Calculated properties

Q: What does rVV10 give for VMo₃Te₂S₆ [#6] (uniaxially strained by -0.8% along [100])?
A: The volume is 20.6 Å³/atom.

Q: What does MACE-MPA-0 (machine-learned potential) give for CaMg₃H₈ [#71] (P = 6 GPa)?
A: The volume is 10.1 Å³/atom.

Task: estimate the PET-MAD-S 1.6+D3(BJ) (machine-learned potential) result for Sb₄Se₃S₃ [#31] (-0.8% isotropic strain within the (010) plane).
Answer: volume 26.1 Å³/atom

Q: What does DFT (r2SCAN) give for As (arsenic) [#221]?
A: The volume is 19.8 Å³/atom.
In the lab, As (R-3m) shows a volume of 21.33 Å³/atom (78 K, diffraction).

Q: What does MACE-MPA-0 (machine-learned potential) give for CaCu5-type YCu₅ [#191]?
A: The volume is 15.2 Å³/atom.
Experiment gives it a volume of 14.81 Å³/atom (diffraction).

Q: What does DFT (r2SCAN) give for SrCdOsO4 [I4mm]?
A: The volume is 13.2 Å³/atom.

Task: estimate the DFT (PBEsol) result for ScCuS₂ [#156].
Answer: volume 17.6 Å³/atom
Measurements on it find a volume of 18.40 Å³/atom (diffraction).

Task: estimate the DFT (r2SCAN) result for CuCdGaO₃ [#156] (P = 4 GPa).
Answer: volume 10.9 Å³/atom

Q: What does PET-OMat-S (machine-learned potential) give for Ge₃Si₃N₈ [#6]?
A: The volume is 11.6 Å³/atom.

Task: estimate the DFT (PBE) result for Au₄MnO₄ [#121] (uniaxially strained by -1.5% along [001]).
Answer: volume 16.3 Å³/atom

Q: What does DFT (PBE) give for Hf₂FeIr₅B₂ [#127]?
A: The volume is 13.7 Å³/atom.

Task: estimate the DFT (r2SCAN) result for TaNb₃Co₁₂ [#25].
Answer: volume 11.7 Å³/atom

Task: estimate the DFT (PBE) result for Pb₂HfTiO₆ [#99].
Answer: volume 13.9 Å³/atom

Q: What does DFT-LDA give for TiSnS₄ [#74] (uniaxially strained by -0.5% along [010])?
A: The volume is 20.3 Å³/atom.

Task: estimate the DFT (PBEsol) result for La₂RuAlO₆ [#123].
Answer: volume 11.4 Å³/atom

Q: What does DFT (PBEsol) give for Ba2InSbSe5 [Cmc21] (+1.5% uniaxial strain along [001])?
A: The volume is 29.4 Å³/atom.
When unstrained Ba2InSbSe5 (Cmc21) is measured, the volume is 29.56 Å³/atom (153 K, diffraction).

Task: estimate the SevenNet-0+D3(BJ) (machine-learned potential) result for Be₃ZnO₃Se [#6] (uniaxially strained by -0.75% along [100]).
Answer: volume 11.1 Å³/atom

Q: What does DFT (PBE) give for Nd₂NiGa₁₂ [#125]?
A: The volume is 19.1 Å³/atom.

Q: What does SevenNet-l3i5 (machine-learned potential) give for BiAlO3 [R3]?
A: The volume is 12.5 Å³/atom.

Task: estimate the PBE+rVV10L result for HfSeTe [#156] (P = 2 GPa).
Answer: volume 26.0 Å³/atom

Task: estimate the DFT (PBE) result for ScPb₂SbO₆ [#44].
Answer: volume 13.9 Å³/atom

Task: estimate the DFT (PBEsol) result for MgHgSe2 [P3m1].
Answer: volume 27.6 Å³/atom

Q: What does DFT (PBE) give for MoIr [#166] (+4.5% isotropic strain within the (0001) plane)?
A: The volume is 16.0 Å³/atom.
Measurements on unstrained MoIr (Pmma) find a volume of 14.64 Å³/atom (diffraction).

Q: What does DFT (PBE) give for V6SnSb [Pm-3] (+2% biaxial strain in the (110) plane)?
A: The volume is 15.4 Å³/atom.

Task: estimate the CHGNet 0.3.0 (machine-learned potential) result for Mo₂Rh₃ [#164] (P = 5 GPa).
Answer: volume 14.7 Å³/atom

Q: What does DFT (r2SCAN) give for rock-salt aluminium arsenide [#225]?
A: The volume is 18.2 Å³/atom.
In the lab, AlAs (F-43m) shows a volume of 22.67 Å³/atom (diffraction).

Task: estimate the PET-OMat-S (machine-learned potential) result for Ga₂InAsSb₂ [#44].
Answer: volume 29.8 Å³/atom

Q: What does DFT (PBE) give for BaSrTi2O6 [P4/mmm] (at 3 GPa)?
A: The volume is 12.4 Å³/atom.

Task: estimate the DFT-LDA result for Mo₂Se₃Te [#156] (-1.5% isotropic strain within the (0001) plane).
Answer: volume 20.0 Å³/atom

Q: What does PET-MAD-S 1.6+D3(BJ) (machine-learned potential) give for SiGeO₄ [#65] (-2.25% isotropic strain within the (001) plane)?
A: The volume is 8.2 Å³/atom.

Task: estimate the PET-OMAD-S (machine-learned potential) result for ScAuGe [P63mc] (+3% biaxial strain in the (11-20) plane).
Answer: volume 18.7 Å³/atom
Measurements on unstrained ScAuGe (P63mc) find a volume of 18.34 Å³/atom (diffraction).

Q: What does PET-OMat-S (machine-learned potential) give for Pd₃Au₃Sn₂ [#25] (P = 8 GPa)?
A: The volume is 16.9 Å³/atom.